With HSE06 hybrid DFT, we obtain for Pd substituting for W in Ba2WO5 [Pnma] (1 in 4) a calculated widest gap near the Fermi level of 1.648 eV, a calculated gap between filled and empty levels of 0.729 eV, a net spin moment of the cell of 2 μB and a largest spin moment on one atom of 0.755 μB. As measured, undoped Ba2WO5 (Pnma) has a band gap of 3.9 eV (powder, UV-vis diffuse reflectance).

Calculations on a slab cut parallel to the (001) plane of BaMgS2 (~9 Å thick, indexed on the ordered crystal's axes, outermost Ba replaced by Pb) with HISS yield a calculated band gap of 2.44 eV.

With r2SCAN meta-GGA, we obtain for a Si-on-Sn substitution in orthorhombic Ca2SnO4 [Pbam, No. 55] (1 in every 4 substituted) a substitution energy of -1.78 eV.

Calculations on tetragonal CsNiC2N2Br [I4/mmm, No. 139] with r2SCANh yield a volume of 21.0 Å³/atom.

With DFT-LDA, we obtain for In substituting for Mg in MgGa [Cmcm] (1 in 12) (remark: doubtful: it includes the strain energy of another functional's geometry) a substitution energy of 0.44 eV.

Calculations on a (10-10)-oriented surface of hexagonal Au5Cu [P-62m, No. 189] (4.2-Å-thick slab) with r2SCAN meta-GGA yield a mean distance to the nearest neighbour of 2.760 Å, a distance between the film's outermost nuclei of 2.790 Å and a shortest distance between two atoms of 2.753 Å.

With HSE06 hybrid DFT, we obtain for a (11-20)-oriented surface of hexagonal ZnMoN2 [P63mc, No. 186] (4.3-Å-thick slab) an electron affinity of 4.43 eV.

With DFT-LDA, we obtain for monoclinic Sr4Mg2Bi3P [Cm, No. 8] (remark: doubtful: it includes the strain energy of another functional's geometry) an energy of mixing from Sr2MgBi2 and Sr2MgP2 in the Cmc21 structure of 17.88 meV/atom.

With DFT (PBEsol), we obtain for a W-on-Al substitution in Cr3Si-type Mo3Al (1 in every 8 substituted) a density of states within about 0.4 eV of the Fermi level of 0.518 states/eV per atom.

With r2SCAN meta-GGA, we obtain for neutral antisite Al on the Zn sublattice in orthorhombic ZnCrAlS4 [Imma, No. 74] (28-atom host supercell, chemical potentials taken from the elemental phases) a formation energy of 0.05 eV.

With DFT (PBEsol), we obtain for a Na-on-Ca substitution in orthorhombic CaIrInGa2Al [Pmma, No. 51] (1 in every 4 substituted) a substitution energy of 1.40 eV.

Calculations on tetragonal Y2PdPtGa4Al8 [I4/mmm, No. 139] with r2SCAN meta-GGA yield a density of 5.585 g/cm³, a mean distance to the nearest neighbour of 2.577 Å, a lattice constant a of 5.898 Å, a lattice constant c of 16.65 Å, a mean distance from Pd to its 8 nearest neighbours of 2.527 Å and a mean distance from Pt to its 8 nearest neighbours of 2.529 Å.

Calculations on cubic RhBiS [P213, No. 198] with DFT (PBEsol) yield an onset of strong absorption (10 per μm) of 0.972 eV, a reflectance at 589 nm of 51.38 %, a refractive index at 589 nm of 3.771, an extinction coefficient at 589 nm of 2.875, a refractive index at 193 nm of 1.594 and an extinction coefficient at 193 nm of 1.759.

With r2SCAN meta-GGA, we obtain for the (100) surface of MgLa2Y [C2/m] (13.1 Å film) a mean distance to the nearest neighbour of 3.363 Å, a distance between the film's outermost nuclei of 10.97 Å and a shortest distance between two atoms of 3.236 Å.

With DFT (PBEsol), we obtain for a (100)-oriented surface of tetragonal TaVMo [P4/nmm, No. 129] (7.8-Å-thick slab) a calculated band gap of 0.00 eV.

With DFT (PBEsol), we obtain for monoclinic Rb2NaIrBr6 [C2/m, No. 12] a lattice constant a of 12.70 Å, a lattice constant b of 7.331 Å, a lattice constant c of 7.044 Å, a density of 4.385 g/cm³, a mean distance to the nearest neighbour of 2.730 Å and a mean distance from Rb to its 9 nearest neighbours of 3.604 Å.

Calculations on a Li-on-Ti substitution in monoclinic ZrTiTe4 [P2/m, No. 10] (1 in every 4 substituted) with HSE06 hybrid DFT yield a density of states within about 0.4 eV of the Fermi level of 0.317 states/eV per atom.

With HSE06 hybrid DFT, we obtain for orthorhombic Y2Cu2O2SeS [Imma, No. 74] an electron effective mass of 0.30 m_e.

With r2SCAN meta-GGA, we obtain for an O-on-S substitution (6-fold site) in hexagonal V3S4 [P63/m, No. 176] (1 in every 16 substituted) a lattice constant a of 9.013 Å, a lattice constant c of 3.198 Å, a mean distance from the doped site to its 6 nearest neighbours of 2.287 Å and a change in volume per atom of -2.755 %.

With DD-PBE0, we obtain for a neutral vacancy on the S sublattice (site 1 of 5) in monoclinic CdZn5S5Se [Cm, No. 8] (calculated in a cell of 36 atoms) a calculated widest gap near the Fermi level of 2.513 eV and a calculated gap between filled and empty levels of 2.513 eV.

With DFT (PBEsol), we obtain for a Co-on-Al substitution in cubic MoAl12 [Im-3, No. 204] (4.17% Co-doped) a lattice constant a of 7.485 Å, a mean distance from the doped site to its 11 nearest neighbours of 2.711 Å and a change in volume per atom of -2.017 %.

With rVV10, we obtain for an ultrathin sheet of rhombohedral MgTe [R-3m, No. 166] (thickness of 2 layers) an electron affinity of 3.39 eV.

Calculations on a (100)-oriented surface of tetragonal HfCuGe2 [P4/nmm, No. 129] (5.6-Å-thick slab) with vdW-DF3-opt1 (remark: doubtful: it includes the strain energy of another functional's geometry) yield a surface energy of 1.95 J/m2.

Calculations on a Na-on-Ca substitution (6-fold site) in tetragonal Ca3Cu2 [P4/mbm, No. 127] (1 in every 18 substituted) with HSE06 hybrid DFT yield a substitution energy of 0.61 eV.

Calculations on orthorhombic Sc4Sb3S [Cmmm, No. 65] with PET-MAD-S 1.6 (machine-learned potential) yield a formation energy of -1.34 eV/atom.

Calculations on a (100)-oriented surface of orthorhombic CaAg2SiSe4 [I222, No. 23] (10.6-Å-thick slab) with HISS (remark: doubtful: the cells may differ in a second way, such as a distortion that only some of them made, so their differences needn't come from the stated change) yield a calculated band gap of 1.85 eV.

With DFT (PBEsol), we obtain for a neutral vacancy on the Se sublattice in rhombohedral Sc2GeSe [R-3m, No. 166] (28-atom host supercell, chemical potentials taken from the elemental phases) a formation energy of 4.36 eV.

With DFT (PBEsol), we obtain for trigonal BaTa2O6 [P-31m, No. 162] a mean electronic relative permittivity of 4.048, a long-wavelength refractive index (mean over directions) of 2.012 and a birefringence (extraordinary less ordinary index) of -0.275.

With HSE06 hybrid DFT, we obtain for a (0001)-oriented surface of rhombohedral AlP3 [R-3m, No. 166] (9.1-Å-thick slab) an ionization potential of 6.06 eV.

Calculations on BaAgAl2 [C2/m] with HSE06 hybrid DFT yield a density of states within about 0.4 eV of the Fermi level of 0.588 states/eV per atom.

With MS-PBEl, we obtain for In substituting for Hf in FeHfF6 [Fm-3m] (1 in 4) a density of states within about 0.4 eV of the Fermi level of 0.254 states/eV per atom, a spin polarisation near the Fermi level of -100 %, a net spin moment of the cell of 17 μB and a largest spin moment on one atom of 3.927 μB.

Calculations on a neutral Co vacancy (6-fold site) in HfCoAl [P31m] (27-atom cell) with HSE03 yield a density of states within about 0.4 eV of the Fermi level of 0.475 states/eV per atom.